{"formula": "bcc elemental magnesium", "xc": "DFT (PBE)", "volume [Å³/atom]": 22.8, "lab value": "Mg (P63/mmc): volume 23.24 Å³/atom (diffraction)"}